compound; method; result; observed
delta-yttrium dihydride; revPBE; length of lattice vector a 5.235 Å; a = 5.205 Å (CaF2 type)
hexagonal niobium disilicide; AM05; total magnetic moment per atom 0.00 μ_B/atom; -
rutile stannic oxide; r2SCAN0; formation enthalpy -1.86 eV per atom; formation enthalpy -580.8 kJ/mol (cassiterite, 298 K)
monoclinic sodium nickelate; r2SCAN+rVV10; local spin moment on Ni 0.83 μB; ordered moment 1 μB (monoclinic Jahn-Teller distorted layered structure, powder, for Ni, neutron diffraction)